Formula; Space group; Case; Theory; Remark; Calculated bandgap [eV]; observed
Fe2SSe; P-6m2; at 6 GPa; PBEsol; -; 0.00; -
rocksalt cesium chloride; Fm-3m; -; PBE0@PBE; -; 7.04; CsCl (Pm-3m): band gap = 8.3 eV
Hf5CN4; R-3m; under biaxial strain of -3.6% in the (0001) plane, other dimensions fixed; MS2; -; 0.00; -
MnNiSe2; R-3m; -; optB88-vdW; doubtful; 0.00; -
ordered W0.5Mo0.5S2; -; 2D form, uniaxially strained in-plane by +2%, normal to a shortest lattice vector; PW91; -; 1.73; -
Mo4SSe5Te2; P3m1; P3m1 order with 4% unlike pairs; PBE0@PBE; -; 1.54; -
SrNbSbS6; P312; -; RPBE; -; 0.00; -
thortveitite-type In2Ge2O7; C2/m; at 7.5 GPa; HSE06@PBE; -; 3.88; In2Ge2O7 (C2/m) at ambient pressure: band gap = 4.43 eV
ordered Zn0.25Cd0.75O; P-43m; biaxial ε_∥ = +1%, (001) plane; WC; -; 0.00; unstrained Zn0.25Cd0.75O (alloy, Fm-3m): optical gap = 2.8 eV
Y2SnTiO6; R32; -; PBEsol; -; 0.91; -
BaTiO3; Pm-3m; on the lattice of PbTiO3; PBE0; -; 4.04; unstrained BaTiO3 (Pm-3m): band gap = 3.41 eV (thermal gap from high-temperature equilibrium conductivity (above 600 C), conductivity minimum vs PO2)
Cu3Ni3In2Sb2; Pmm2; -; PBE; -; 0.00; -